DFT results

| Compound | Symmetry | Theory | Formation energy [eV/atom] | measured |
|---|---|---|---|---|
| SrGa3Si | I4mm | PBE | -0.33 | - |
| AgTlSe | Pnma | r2SCAN | -0.31 | formation enthalpy = -0.2567 eV/atom (298 K, EMF) |